DFT results

* Li4UO5 [I4/m, tetragonal]: HSE06 calculated bandgap 4.04 eV
* LiYbAlF6 [P-31c, trigonal]: PBE0 calculated bandgap 3.75 eV
* TeO2 [Pnma]: r2SCAN calculated bandgap 2.48 eV; vs observed: TeO2 (P41212): optical gap 3.69 eV (from a Tauc plot for an indirect gap, at room temperature, by diffuse reflectance, on a powder)
* CsRhF4 [I4/mcm, tetragonal]: HSE06 calculated bandgap 2.55 eV